1. Cu (Fm-3m), (110) surface, 6.3 Å film: r2SCAN+rVV10 computed band gap 0.00 eV [experiment: bulk Cu (Fm-3m): band gap 0 eV (a metal, no gap)]